NaAgLuF5 (space group Pmc21) was studied in DFT (r2SCAN), where its density equals 6.43 g cm⁻³, its formation energy with respect to competing phases equals 62 meV/atom and its energy of cohesion equals 4.77 eV atom⁻¹.
Within r2SCAN+U, Fe3O10P2Zn (space group C2) is found to have a total magnetic moment per atom of 0.00 Bohr magnetons per atom.
Mn7O6F2 (space group Cm) was studied in r2SCAN+U, where its density equals 4.87 g cm⁻³ and its formation energy with respect to competing phases equals 94 meV/atom.
B2 SbSc was studied in DFT (r2SCAN), where its atomic volume equals 23.7 Å³/atom. As measured, SbSc (Fm-3m) has a volume of 25.14 Å³/atom (diffraction).